formula, symmetry, system, experiment, method, result
Rb3(CO3)F, #167, -, volume 18.92 Å³/atom (diffraction), r2SCAN+rVV10, volume per atom 18.2 Å³ per atom
BaPt, #225, -, -, HSEsol, computed band gap 0.23 eV
Fe2NbVO6, #146, -, -, r2SCAN meta-GGA, maximum on-site magnetic moment 3.60 μ_B; saturation magnetisation μ_0M_s 0.66 T; energy by which FM order is favored over the best competing order -120.7 meV per magnetic atom
AlSi3As, #9, -, -, HSEsol, formation energy per atom -0.03 eV/atom
TbMg9, #166, without spin polarization, -, DFT (PBE), mass density 2.61 g cm⁻³; D(EF) 0.61 per eV per atom
BeF2 (beryllium fluoride), #152, -, "BeF2 (quartz type, P3121): formation enthalpy -1026.8 kJ/mol (298 K)", DFT (PBE), formation energy per atom -3.25 eV/atom
RbLiCd3S4, R3m, -, -, HSE06 hybrid DFT, computed band gap 2.36 eV
Mn3CrO6, #206, transition: Curie, -, r2SCAN+U fit to orders, mean-field Curie temperature from energy mapping 207 K; Curie-Weiss temperature from energy mapping 167 K; magnon band width W_mag (fit to spin configurations) 70 meV; Dsw (energy-mapping method) 17 meV Å²
Fe5Pd3B, #6, -, -, r2SCAN meta-GGA, magnetization M 0.00 μB per atom
AgGaGeSe4, #82, -, -, r2SCANh, magnetization M 0.00 μB per atom
MnZnSb, #11, -, -, r2SCAN+rVV10, shear modulus G 39 GPa; E 96 GPa
Sc3Ta2N6, #12, -, -, r2SCAN meta-GGA, formation energy per atom -1.73 eV/atom